DFT results

Formula, Symmetry, Case, Functional, Remark, Result, observed
Y2W2O7, C2/m, -, derived from Berry phases for the Born charges (r2SCAN+U), -, largest principal Born effective charge of W 7.54 e, -
Fe9 Ga2 O12, P1̄, -, r2SCAN+U, -, total magnetic moment per atom 0.00 μB per atom, -
Ca3 Ga3 Li1, C2/m, -, DFT-PBEsol, -, cell volume per atom 24.1 Å³ per atom, -
CdI2-type NiO₂, -, "double counting: following, bands: r2scan, kelvin: 600, wavelength: 633", "r2SCAN+DMFT at 600 K with no U on the anions, paramagnetic, at long wavelengths", -, long-wavelength index of refraction from dynamical mean-field theory 3.515, -
N6 W1 Zr3, Cmc2₁, -, Boltzmann equation in r2SCAN, -, "off-diagonal share of the lattice thermal conductivity at 300 K from r2SCAN Boltzmann transport 6.39 %; lattice thermal conductivity anisotropy ratio κ_max/κ_min at 300 K (BTE, r2SCAN) 1.67; r2SCAN phonon thermal conductivity κph in the direction of poorest heat conduction at 300 K 4.63 W m⁻¹ K⁻¹; mean relative phonon linewidth at 300 K (BTE, r2SCAN) 1.68 %; average lattice thermal conductivity at 300 K from the Boltzmann transport equation with r2SCAN 6.48 W m⁻¹ K⁻¹", -
In1 O5 Sr4, I4, -, r2SCAN+rVV10, -, ρ 5.46 g cm⁻³; ΔE vs. competing phases 127 meV per atom; E_coh per atom 5.11 eV atom⁻¹; D(EF) 0.13 per eV per atom, -
NiCu3, Pm-3m, -, DFT-r2SCAN, -, shear modulus 58 GPa; Young's modulus of elasticity 158 GPa, -
tetragonal PbTiO3, P4mm, -, DFT-r2SCAN, -, enthalpy of formation -2.54 eV atom⁻¹, "formation enthalpy = -1194 kJ/mol (298 K, Kubaschewski's thermochemical tables)"
As1 Cu1 Ga2 S2, I4̄m2, -, DFT-HSE06, -, calculated Eg (direct) 1.20 eV, -
Ag2 Ga2 S1 Te3, C2, -, HSEsol, -, calculated band gap 1.37 eV, -
Ti4 V3(022̄7), R3̄m, -, DFT-PBEsol, -, E_surf 2.04 J/m², -
Be1 Hg3 Se4, P4̄3m, -, r2SCAN+rVV10, -, cell volume per atom 25.5 Å³ per atom, -
In3 S6 Sc1, I4₁/amd, -, DFT-r2SCAN, -, r2SCAN high-frequency relative permittivity 6.43, -
Na2 O9 Te4, P1̄, -, DFT-r2SCAN, -, shear modulus 18 GPa; Young's modulus of elasticity 44 GPa, -
As2 Ga4 O9, Pbam, -, DFT-r2SCAN, -, shear modulus 59 GPa; Young's modulus of elasticity 150 GPa, -
Ba1 Ca1 Co1 N2, C2/m, "temperature: 300, mass of: Ba, mass: 87.6", "Boltzmann equation in r2SCAN, with Ba's mass set to 87.6", without scattering by spins, "b-axis lattice thermal conductivity at 300 K (BTE, r2SCAN) with the atomic mass of one element changed 5.51 W m⁻¹ K⁻¹; c-axis lattice thermal conductivity at 300 K from the Boltzmann transport equation in r2SCAN with the atomic mass of one element altered 4.96 W m⁻¹ K⁻¹", -
Ga2 S2 Te1, Cc, -, r2SCAN+rVV10, -, calculated band gap 1.03 eV, -
Al1 As1 Ga2 Se3, Cm, -, HSEsol, -, calculated band gap 1.32 eV, -
Ag1 Ga2 Na1 O4, P3̄m1, "temperature: 900, bands: hse06, carriers: electrons, doping: 19", perturbation theory (r2SCAN), -, ε∞ used in AMSET 4.4, -
Ga1 Mg7, P4/mmm, -, r2SCAN+rVV10, -, spin polarization P of the electric current (P < 0 for minority spin) 0.00 %; root-mean-square Fermi speed ⟨v_F²⟩^(1/2) 10.75 10⁵ m/s; minimum plasma frequency over all directions 6.87 eV; ρλ figure of merit 11.5 10⁻¹⁶ Ω m²; ρ × λ (best axis) 11.4 10⁻¹⁶ Ω m²; ρλ along the worst axis 11.9 10⁻¹⁶ Ω m², -
fcc Ga, -, -, DFT-PBEsol, -, total magnetic moment per atom 0.00 μB per atom, -
fluorite CdF₂(111), -, -, DFT-r2SCAN, -, E_vac − E_VBM 8.60 eV, "CdF2 (Fm-3m): ionisation energy = 11.7 eV (photoemission threshold, UPS)"
Cu1 K1 S1, Pnma, -, r2SCAN+rVV10, -, ρ 2.61 g cm⁻³; ΔE vs. competing phases 24 meV per atom; E_coh per atom 3.54 eV atom⁻¹, -
HgIn6Te4, P-1, (10-1) surface, r2SCAN+rVV10, perhaps lowered by a distortion, E_surf 0.36 J/m², -